Formula, Symmetry, Case, Functional, Remark, Result, experiment
LaCuNCl, R3m, -, PBE, doubtful, shortest distance between two atoms 1.829 Å, -
titanium tin sulfide (TiSn2S6), "C2/m, #12", -, PET-OMAD-S+D3(BJ) (machine-learned potential), -, shear modulus (Hill average) 28.61 GPa; Young's modulus (Hill average) 71.58 GPa, -
copper chromium oxide (CuCrO2), "C2/m, #12", "neutral antisite chromium on the copper sublattice (Cr_Cu), 32 atoms/cell", PW91, -, calculated widest gap near the Fermi level 0.748 eV; calculated gap between filled and empty levels 0.748 eV, undoped CuCrO2 (R-3m): band gap 3.2 eV
ScInN2, P4/mmm, "(110) surface, 9.2 Å film", MACE-MPA-0 (machine-learned potential), -, surface energy 0.97 J/m2, -
Si, -, "neutral silicon interstitial (Si_i), 54 atoms/cell", PBE, -, calculated widest gap near the Fermi level 0.540 eV; calculated gap between filled and empty levels 0.000 eV, "undoped Si (crystalline, Fd-3m): band gap 1.1 eV"
InGa3Se4, -, "Ge substituting for In in a sheet, 1 in 4", PBE, doubtful, substitution energy 1.19 eV, -
ordered In0.5Al0.5N, "P3m1, #156", -, PBEsol, -, highest zone-centre vibration of the computed cell 704.6 cm⁻¹, -
BiSb3SeTe5, -, two-dimensional (2D) nanosheet, HSE06@PBE, -, calculated widest gap near the Fermi level 0.966 eV; calculated gap between filled and empty levels 0.966 eV, -
WSSe, -, "neutral sulfur-site vacancy (V_S) (site 2 of 3) in a sheet, 27 atoms/cell", HSE06@PBE, doubtful, ionization energy 5.69 eV, -
K2NiF4-type Rb2MgF4, I4/mmm, "Au substituting for Mg, 1 in 5", PBEsol, -, lattice constant a 4.175 Å; lattice constant c 13.56 Å; mean distance from the doped site to its 6 nearest neighbours 2.244 Å; change in volume per atom 4.743 %, -
MgZn3O4, Amm2, "neutral Mg-on-Zn antisite (site 1 of 2), 32-atom cell", r²SCAN, -, calculated widest gap near the Fermi level 1.821 eV; calculated gap between filled and empty levels 1.821 eV, "MgZn3O4 (alloy, P63mc): band gap 3.83 eV (film, optical absorption)"
cubic perovskite SrNbO3, -, -, MACE-MPA-0 (machine-learned potential), -, bulk modulus 172 GPa, -
NaKCl2, R-3m, "(11-20) surface, 4.3 Å film", LDA, -, ionization energy 6.44 eV, -
CaMg14Nb, P-6m2, "neutral Mg vacancy (next to 2 Ca and 10 Mg), 48-atom cell, from the pure elements", PET-MAD-S 1.6 (machine-learned potential), -, formation energy 0.74 eV, -
gallium aluminum arsenide (Ga2AlAs3), "I-4m2, #119", "(100) surface plane, t_film = 4.1 Å", HSEsol, -, ionization energy 5.88 eV, -
CrSBr, Pmmn, "neutral S vacancy, 36-atom cell", r2SCAN+rVV10, -, mean outward shift of the defect site's first shell of neighbours 0.082 Å; largest shift of a host atom 0.163 Å, -
cadmium lead oxide (CdPb3O4), "P4mm, #99", "two-dimensional (2D) nanosheet, 2 layers thick", HSE06@PBE, doubtful, electron affinity 2.60 eV, -
chalcopyrite AgInSe2(110) slab, -, t_film = 13.1 Å, PBEsol, -, ionization energy 5.52 eV, -
In2B2AsP3, Pm, -, PBE+D3(BJ), -, calculated gap between filled and empty levels 0.000 eV, -
ordered Zr0.5Ti0.5Si2(010) slab, "Amm2, #38", t_film = 3.6 Å, LDA, -, density of states within about 0.2 eV of the Fermi level 0.971 states/eV per atom, -
NiSb2O4, "P4_2/mbc, #135", "neutral antimony-site vacancy (V_Sb), 28 atoms/cell", PBE+U, "not the ground state; doubtful: the moment doesn't fit the electron count, so bands are partly filled on this k-mesh", net spin moment of the cell 5.115 μB; largest spin moment on one atom 1.526 μB, -
Ge4Si3C(010) slab, "Cm, #8", t_film = 5.6 Å, PBEsol, "doubtful: the cells may differ in a second way, such as a distortion that only some of them made, so their differences needn't come from the stated change", surface energy 0.86 J/m2, -
Pb3Ge2Si(11-20) slab, "P3m1, #156", t_film = 6.8 Å, PBE, -, surface energy 0.41 J/m2, -
orthorhombic AgF2, -, "two-dimensional (2D) nanosheet, 2 layers thick", rev-vdW-DF2, -, cleavage energy 0.54 J/m2, -